Calculated properties

According to r²SCAN, CrFeB2 (space group No. 63) has a net spin moment of 0.64 μ_B/atom.
At the r2SCAN+D3(BJ) level, C20H18 (space group No. 5) (+3.6% biaxial strain in the (001) plane) (remark: doubtful) shows an average electron effective mass of 3.81 m_0.
At the r2SCAN+D3(BJ) level, nevskite (BiSe) (space group P-3m1) (+1.5% shear strain between [11-20] and [0001]) shows a mean nearest-neighbour distance of 2.918 Å, a shortest center-to-vertex distance in the Se coordination polyhedron of 2.855 Å and a longest Se bond length in the first coordination shell of 3.102 Å.
According to PET-OMat-S (machine-learned potential), Fe8RuNi (space group No. 156) has a K_0 of 146 GPa.
According to HSE06+BSE, C4H10 (space group No. 14) (-2.4% biaxial strain in the (001) plane) has a binding energy E_bind of the lowest momentum-direct exciton of 1.861 eV, an optical gap (lowest bright exciton) of 7.293 eV and a n at 589 nm including e–h interaction of 1.652.
At the HSE06+D3 level, C16H12N8Se2 (space group P-1) shows a calculated lowest direct bandgap of 2.871 eV.
According to v2-sregTM, NbW3S3Se5 (space group No. 156) has a DOS near E_F (about ±0.4 eV) of 0.249 states/eV per atom.
At the HSE06+D3(BJ) level, Bi4Ge3O12 (space group No. 139) shows a calculated energy gap of 2.53 eV. Experimentally, Bi4Ge3O12 (eulytite, I-43d) has a band gap of 4.1 eV (298 K, approximate).
According to LDA, Sc6FeAg2 (space group No. 38) (-0.8% biaxial strain in the (010) plane) has a DOS near E_F (about ±0.2 eV) of 1.466 states/eV per atom.
At the HSE06 level, Sr2CuCrO3S (space group Pmmn) (spins up-up-down-down) (remark: doubtful: the k-mesh, or the interpolation on it, may be too coarse) shows a total energy with respect to the solution started from parallel spins of -49.98 meV per Cr atom.
According to PBEsol, Li3CrH6 (space group C2/m) (remark: doubtful) has an average electron effective mass of 1.32 m_0.
At the r2SCAN+SOC level, Sc5Ru4In (space group No. 123) shows a calculated energy gap of 0.00 eV.
According to PBEsol, Pd5Mn2Sb (space group I4/mmm) (remark: not the ground state) has a C13 of 144.9 GPa, a C33 of 202.8 GPa, a C44 of 72.22 GPa, a largest local magnetic moment (spin contribution) of 3.823 μ_B, a ν_VRH of 0.352 and a longitudinal sound velocity v_l (polycrystalline) of 4.742 km/s.
According to r²SCAN, Mg3Zn4Se7 (space group R3m) has a lattice parameter along the a axis of 4.083 Å, a c-axis length of 70.38 Å, a mass per unit volume of 4.350 g/cm^3 and a mean nearest-neighbour distance of 2.485 Å.
According to PBEsol, Cs6TaNbSe8 (space group No. 215) (remark: without LO-TO splitting) has a top zone-centre optical mode of 314 cm-1.
According to HSE06, V2CoIrSi2 (space group P-4m2) (-2% uniaxial strain along [110]) has a lattice parameter along the a axis of 3.865 Å, a c-axis length of 11.23 Å, a mass per unit volume of 8.100 g/cm^3, a mean nearest-neighbour distance of 2.369 Å, a shortest center-to-vertex distance in the Co coordination polyhedron of 2.328 Å and a longest Co bond length in the first coordination shell of 2.348 Å.
According to PBEsol+SOC, a sheet of ZrNI has a valence band maximum below the vacuum level of 5.51 eV.
At the r²SCAN level, TiAl2 (space group P6422) shows a V/N of 16.6 Å^3/atom. As measured, TiAl2 (Cmmm) has a volume of 16.09 Å³/atom (diffraction).
At the HSE06 level, BaCu2O2 (space group No. 141) (+1% uniaxial strain along [001]) shows a calculated lowest direct bandgap of 2.789 eV, an E_strained − E_unstrained of 0.463 meV per atom and a tension-positive uniaxial stress of 0.807 GPa.
At the r2SCAN0 level, B6P2AsSb3 (space group No. 156) shows a calculated lowest direct bandgap of 2.004 eV.
At the LDA level, B2 CoGa (space group No. 221) (+1.2% uniaxial strain along [001]) shows a V/N of 11.2 Å^3/atom. Experimentally, unstrained CoGa (Pm-3m) has a volume of 11.92 Å³/atom (diffraction).
At the PET-OMat-S (machine-learned potential) level, Ge6Se5Te (space group No. 12) shows a ΔH_f of -0.18 eV per atom.
At the r²SCAN level, Zr2Ta3Cr (space group No. 166) (+2.4% uniaxial strain along [1-100]) shows an average lateral strain of -0.771 %.
According to GLLB-SC, AsCl3 (space group No. 14) (at 8 GPa) (remark: doubtful) has a reciprocal of the direction-averaged inverse hole effective mass of 2.291 m_0.
According to r2SCAN0, Sn2Ge2SeTe3 (space group No. 6) (+1.6% uniaxial strain along [010]) has a calculated energy gap of 1.48 eV.
At the PBEsol level, Co4NiVS8 (space group No. 160) (+2% biaxial strain in the (0001) plane) shows a net spin moment of 0.07 μ_B/atom.
At the LDA level, CCl3F3Si (space group No. 12) shows a calculated energy gap of 5.99 eV.
According to PBEsol, Pt2ZnSn4 (space group No. 166) has a DOS near E_F (about ±0.2 eV) of 0.353 states/eV per atom.
At the LDA level, Mg3BN3 (space group No. 123) shows a V/N of 10.3 Å^3/atom. As measured, Mg3BN3 (P63/mmc) has a volume of 12.46 Å³/atom (diffraction).
At the r2SCANh level, Au2HgSiS3Se (space group No. 8) shows a calculated energy gap of 1.27 eV.
According to r²SCAN, HfTi3O8 (space group C222) has a ΔH_f of -3.49 eV per atom.
At the PBEsol level, PuFe2Si2 (space group No. 139) (remark: not the ground state) shows a ΔH_f of -0.61 eV per atom.